{"formula": "Ir1 Si2 Y2", "sg": "No. 12", "case": "(010) surface plane, 4.2 Å film", "xc": "HISS", "remark": "doubtful: it includes the strain energy of another functional's geometry", "E_surf [J m⁻²]": 1.80}
{"formula": "In3Al2P5", "sg": "C2", "case": "(100) surface, 9.0 Å film", "xc": "GGA-PBEsol", "E_surf [J m⁻²]": 1.35}
{"formula": "ordered CuIn0.5Al0.5S2", "sg": "No. 121", "case": "(100) surface plane, 10.8 Å film", "xc": "r²SCAN", "E_vac − E_VBM [eV]": 4.92}
{"formula": "Co1 Hf1 Si1", "sg": "No. 62", "case": "(001) surface plane, 10.5 Å film", "xc": "HSE", "vacuum work function [eV]": 3.59}
{"formula": "NdY3S6", "sg": "P21/m", "case": "(100) surface, 10.3 Å film", "xc": "PBEsol+SOC", "largest local spin magnetic moment μ_spin [Bohr magnetons]": 2.865, "maximum absolute site-resolved orbital moment m_orb [Bohr magnetons]": 1.783}
{"formula": "C5 Ti8", "sg": "No. 166", "case": "chlorine-for-carbon substitution (ClC) (site 2 of 3), 1 in 10", "xc": "r²SCAN", "mean density of states in a window of roughly ±0.4 eV centred on EF [states/eV per atom]": 0.459}
{"formula": "ordered In0.375Ga0.125Al0.5P", "sg": "No. 156", "case": "silicon-for-gallium substitution (SiGa), 1 in 4", "xc": "r2SCAN+D3(BJ)", "energy of substitution [eV]": 1.51}
{"formula": "Al4 C5 Zr2", "sg": "No. 12", "xc": "revTPSS", "mean density of states in a window of roughly ±0.4 eV centred on EF [states/eV per atom]": 0.171}
{"formula": "Se5 Si1 Y5", "sg": "No. 12", "case": "(100) surface plane, 12.1 Å film", "xc": "r2SCAN+SOC", "vacuum work function [eV]": 3.32}
{"formula": "Mg1 S3 Zn2", "sg": "No. 157", "case": "neutral sulfur monovacancy (VS) (next to 2 Mg and 2 Zn), 36-atom cell", "xc": "r²SCAN", "theoretical max. energy gap near EF [eV]": 2.746, "theoretical HOMO-LUMO gap [eV]": 2.746}
{"formula": "Cl2 P1 Rh1", "sg": "No. 156", "case": "atomically thin sheet, 3 layers", "xc": "HSE06+D3", "average nearest-neighbor distance [angstrom]": 2.198, "separation of the outermost nuclei along the surface normal [angstrom]": 19.95, "average interlayer spacing [angstrom]": 7.684}
{"formula": "Ag4 Au2 Mg1 Pd1", "sg": "No. 69", "xc": "GGA-PBEsol", "theoretical band-gap energy [eV]": 0.00}
{"formula": "Y2CuAl3", "sg": "Cm", "xc": "MACE-MPA-0 (machine-learned potential)", "remark": "without LO-TO splitting", "highest optical phonon frequency at Γ [cm^-1]": 320}
{"formula": "C5 Hf2 Nb1 Ti2", "sg": "No. 166", "case": "neutral titanium monovacancy (VTi), 40-atom cell", "xc": "HSE", "mean density of states in a window of roughly ±0.4 eV centred on EF [states/eV per atom]": 0.181}
{"formula": "CsVCl6", "sg": "C2/m", "case": "(010) surface, 6.9 Å film", "xc": "HSE", "theoretical direct gap Eg,dir [eV]": 2.131}
{"formula": "CaSc2Zn9", "sg": "C2/m", "case": "(100) surface, 4.3 Å film", "xc": "HSE", "vacuum work function [eV]": 3.78}
{"formula": "Fe2PtNi", "sg": "R-3m", "case": "(11-20) surface, 6.5 Å film", "xc": "EAM (force field)", "E_surf [J m⁻²]": 2.36}
{"formula": "Li4 O5 U1", "sg": "No. 87", "case": "(110) surface plane, 14.2 Å film", "xc": "TASK", "electron affinity χ [eV]": 2.89}
{"formula": "N1 V2 Zn1", "sg": "No. 166", "xc": "PBEsol+DMFT", "maximum long-time d-shell magnetic moment in the paramagnetic phase [Bohr magnetons]": 0.219, "largest instantaneous d-shell moment m_inst [Bohr magnetons]": 1.867, "quasiparticle mass renormalization": 1.344}
{"formula": "As2 Ba1 La1 Ni2", "sg": "No. 164", "case": "(11-20) surface plane, 8.2 Å film", "xc": "MACE-MPA-0 (machine-learned potential)", "E_surf [J m⁻²]": 0.91}
{"formula": "K1 Nb1 O3", "sg": "No. 38", "xc": "HSE", "lattice constant a [angstrom]": 3.946, "lattice constant b [angstrom]": 5.714, "lattice parameter c [angstrom]": 5.747, "ρ [g/cm^3]": 4.614, "average nearest-neighbor distance [angstrom]": 2.057, "average distance from Nb to its 6 nearest neighbors [angstrom]": 2.015, "experiment": "a = 3.973 Å (orthorhombic perovskite, ceramic, 300 K, powder XRD, on the paper's own axes), density = 4.62 g/cm³ (distorted perovskite)"}
{"formula": "Co2 Ni4 Zr1", "sg": "No. 139", "case": "(101) surface plane, 3.7 Å film", "xc": "AM05", "remark": "doubtful: it includes the strain energy of another functional's geometry", "E_surf [J m⁻²]": 3.00}
{"formula": "Al4 Fe3 Mn2", "sg": "No. 164", "case": "(10-10) surface plane, 14.1 Å film", "xc": "GGA-PBEsol", "vacuum work function [eV]": 4.25}
{"formula": "Ir1 Sn2", "sg": "No. 225", "case": "lithium-for-tin substitution (LiSn), 1 in 16", "xc": "TPSS", "mean density of states in a window of roughly ±0.4 eV centred on EF [states/eV per atom]": 0.488}